{"formula": "trigonal hafnium niobium molybdenum nitride Hf₂NbMoN₄", "sg": "P3m1, No. 156", "case": "biaxial ε_∥ = -0.8%, (0001) plane", "xc": "DFT-PBE", "volume [Å³/atom]": 11.2}
{"formula": "tetragonal niobium chromium carbide NbCrC", "sg": "P4/nmm, No. 129", "xc": "MACE-MPA-0 (machine-learned potential)", "volume [Å³/atom]": 11.8}
{"formula": "orthorhombic sodium cobalt chloride NaCoCl₃", "sg": "Cmcm, No. 63", "case": "biaxial ε_∥ = +1.6%, (001) plane", "xc": "MACE-MPA-0 (machine-learned potential)", "volume [Å³/atom]": 21.2}
{"formula": "tetragonal intermetallic LaPdRuSn₂", "sg": "I4̄m2, No. 119", "case": "[001] axis strained uniaxially by -1.6%", "xc": "PET-OMAD-S (machine-learned potential)", "volume [Å³/atom]": 21.8}
{"formula": "orthorhombic GeSi₃", "sg": "Pmn2₁, No. 31", "xc": "DFT-r2SCAN", "volume [Å³/atom]": 20.7}
{"formula": "trigonal gallium aluminum nitride Ga₂AlN₃", "sg": "P3m1, No. 156", "xc": "DFT-PBE", "volume [Å³/atom]": 11.4}
{"formula": "rhombohedral zirconium titanium nitride ZrTiN₂", "sg": "R3̄m, No. 166", "case": "biaxial ε_∥ = +0.8%, (0001) plane", "xc": "SevenNet-l3i5 (machine-learned potential)", "volume [Å³/atom]": 11.0}
{"formula": "Hf2Ti2VN5", "sg": "R-3m", "case": "-1.5% uniaxial strain along [11-20]", "xc": "PET-OMAD-S (machine-learned potential)", "volume [Å³/atom]": 9.9}
{"formula": "tetragonal Ag₃ScF₂Cl₄", "sg": "I4/mmm, No. 139", "xc": "PET-MAD-S 1.6 (machine-learned potential)", "volume [Å³/atom]": 28.1}
{"formula": "trigonal cadmium zinc sulfide Cd₇ZnS₈", "sg": "P3m1, No. 156", "case": "biaxial ε_∥ = +1.6%, (112̄0) plane", "xc": "PET-OMat-S (machine-learned potential)", "volume [Å³/atom]": 25.8}
{"formula": "SnGeSi4O12", "sg": "C2", "case": "-2.4% biaxial strain in the (001) plane", "xc": "rigid-ion Morse (force field)", "volume [Å³/atom]": 13.6}
{"formula": "orthorhombic ZrVSiGe", "sg": "Pmm2, No. 25", "case": "biaxial ε_∥ = -1.2%, (001) plane", "xc": "DFT-PBE", "volume [Å³/atom]": 16.4}
{"formula": "tetragonal barium tin lead oxide Ba₂SnPbO₆", "sg": "P4/mmm, No. 123", "case": "P = 12 GPa", "xc": "DFT-r2SCAN", "volume [Å³/atom]": 13.9}
{"formula": "trigonal AgTlAsCl", "sg": "P3m1, No. 156", "case": "P = 2 GPa", "xc": "rev-vdW-DF2", "volume [Å³/atom]": 28.2}
{"formula": "trigonal silver aluminum molybdenum oxide AgAlMo₂O₈", "sg": "P3̄m1, No. 164", "case": "P = 1.5 GPa", "xc": "PET-OMAD-S (machine-learned potential)", "volume [Å³/atom]": 13.7}
{"formula": "tetragonal lanthanum cerium nickel oxide LaCeNiO₄", "sg": "I4mm, No. 107", "case": "biaxial ε_∥ = +3%, (001) plane", "xc": "DFT-PBE", "volume [Å³/atom]": 13.6}
{"formula": "tetragonal intermetallic V₂Al₅", "sg": "P4/mbm, No. 127", "case": "[100] axis strained uniaxially by -0.5%", "xc": "DFT-PBEsol", "volume [Å³/atom]": 15.4}
{"formula": "rhombohedral yttrium scandium indium nitride Y₂Sc₂InN₅", "sg": "R3m, No. 160", "xc": "DFT-PBEsol", "volume [Å³/atom]": 12.7}
{"formula": "cubic cadmium mercury sulfide Cd₃HgS₄", "sg": "P4̄3m, No. 215", "xc": "Stillinger-Weber (force field)", "volume [Å³/atom]": 24.9}
{"formula": "monoclinic chromium titanium sulfide Cr₂TiS₄", "sg": "C2/m, No. 12", "case": "[001] axis strained uniaxially by +1%", "xc": "SevenNet-0 (machine-learned potential)", "volume [Å³/atom]": 17.1}
{"formula": "monoclinic Cd₄SSeTe₂", "sg": "Pm, No. 6", "xc": "Stillinger-Weber (force field)", "volume [Å³/atom]": 29.9}
{"formula": "hcp Au", "case": "biaxial ε_∥ = +0.8%, (112̄0) plane", "xc": "PET-OMat-S (machine-learned potential)", "volume [Å³/atom]": 18.0, "observed": "unstrained Au (P63/mmc): volume = 17.77 Å³/atom (diffraction)"}
{"formula": "hexagonal BP", "sg": "P6̄m2, No. 187", "xc": "GFN1-xTB (tight binding)", "volume [Å³/atom]": 11.0, "observed": "BP (F-43m): volume = 11.77 Å³/atom (diffraction)"}
{"formula": "trigonal MoSiC₂", "sg": "P3m1, No. 156", "case": "biaxial ε_∥ = +3%, (101̄0) plane", "xc": "DFT-PBEsol", "volume [Å³/atom]": 11.9}